Calculated properties

- FrCrSe2 [R3m]: r²SCAN largest atomic spin magnetic moment 3.246 μ_B
- Ni2SiO4 [Fd-3m]: TM largest atomic spin magnetic moment 0.000 μ_B [experiment: Ni2SiO4 (Pnma): ordered moment = 2.08 μB (for Ni, the larger of two sites' moments, at 2 K, by neutron diffraction, on a powder)]